r2SCAN+rVV10 gives a delta-WN(11-20) slab (7.2-Å-thick slab) a workfunction of 4.66 eV. Experimentally, WN (phase not stated) has a work function of 5 eV. PBE0@PBE gives WMoTe4 (Cm) a computed band-gap energy of 1.67 eV. DFT (LDA) gives PbO (Pmn2_1) (remark: doubtful: it includes the strain energy of another functional's geometry) an E_f of -1.25 eV/atom. Experimentally, PbO (phase not stated) has a formation enthalpy of -217.32 kJ/mol (298.15 K). WC predicts that a (001)-cut slab of MoNi (~11 Å thick ({001} of the parent tetragonal lattice)) has a N(E) within ~0.2 eV of E_F of 1.582 states/eV per atom. PBE0@PBE predicts that LiSi2N3 (Cmc2_1) has a computed band-gap energy of 7.23 eV. In experiments on LiSi2N3 (Cmc21), the band gap is 6.4 eV (powder). B3LYP+D3(BJ)-ATM predicts that a nitrogen substitutional on oxygen (N(O)) (next to 2 Si and 1 Zn) in ZnSiO3 (C2/m) (1 of 18 replaced) has a computed highest occupied to lowest unoccupied eigenvalue gap of 3.398 eV, a cell spin magnetic moment of 1 μB and a max. atomic spin moment m_s of 0.625 μB. PBE+D3(BJ) predicts that a 2D form of AsPTe3 (C2/m) (1-layer-thick film) has a VBM depth below vacuum of 4.45 eV. HSE06@PBE predicts that the (100) surface plane of matlockite (PbFCl) (10.2-Å-thick slab) has a computed band-gap energy of 4.55 eV. When bulk PbFCl (P4/nmm) is measured, the band gap is 5.2 eV (single crystal, reflection spectroscopy). DFT-PBEsol predicts that neutral copper at an interstitial site (Cu(i)) in HfZrO4 (Pc) (24-site supercell) has a maximum change in position of a host atom of 0.256 Å. DFT-PBE gives a Si3C2Ge(100) slab (I-4m2) (4.9-Å-thick slab) a surface energy of 1.35 J/m². DFT-r2SCAN gives MgGe3O4 (Amm2) (remark: doubtful: it includes the strain energy of another functional's geometry) an E_f of -1.48 eV/atom. DFT-PBEsol predicts that a (110) film of CdTe (about 12 Å thick) has a computed min. direct gap of 1.172 eV.